Calculated properties

formula	space group	case	functional	remark	result	measured
NiAgIn	P3m1	-1% uniaxial strain along [1-100]	rSCAN	-	average DOS within approximately ±0.2 eV of the Fermi level 0.466 states/eV per atom	-
cubic zirconia	-	P = 3 GPa	PBEsol	-	directionally averaged hole effective mass (harmonic mean) 0.700 m_e	-
Bi₂Ba₂O₅	P2₁/c	+2.4% (001) biaxial strain, out-of-plane dimension fixed	r2SCAN	-	average electron effective mass 0.58 m_e	-
BiInAu₃Ag	P6̄m2	-	PBE	-	E_f 0.04 eV per atom	-
AlGaAsSb	R3m	-	PBEsol	-	average volume per atom 25.7 A^3/atom	-
cubic strontium titanate	Pm3̄m	-	LAK	doubtful	directionally averaged hole effective mass (harmonic mean) 1.192 m_e	-
AlInB₂N₄	P3m1	-	PBEsol	doubtful: the gap is so narrow that the bands may be crossed or inverted	calculated band-gap energy 0.02 eV	-
germanium tetrabromide	P2₁/c	+4.5% (001) biaxial strain	CHGNet 0.3.0+D3(BJ) (machine-learned potential)	-	average volume per atom 34.7 A^3/atom	unstrained GeBr4 (P21/c): volume 34.68 Å³/atom (93 K, diffraction)
W₂Zr₃Si₃	P6₃/mcm	sheared by +1.8% between the [112̄0] and [11̄00] axes	PBEsol	-	average DOS within approximately ±0.4 eV of the Fermi level 0.538 states/eV per atom; ΔE vs. the undeformed cell 1.237 meV per atom; τ 1.405 GPa	-
rock salt lanthanum phosphide	-	-	PBE	-	incompressibility 73 GPa	bulk modulus 67 GPa
K4Cl3Br	Pmmm	-2.4% biaxial strain in the (010) plane	HSE06@PBE	-	calculated lowest direct band-gap energy E_dir 6.030 eV	-
rubidium azide	P4/mmm	-	r2SCAN	-	directionally averaged hole effective mass (harmonic mean) 2.096 m_e	-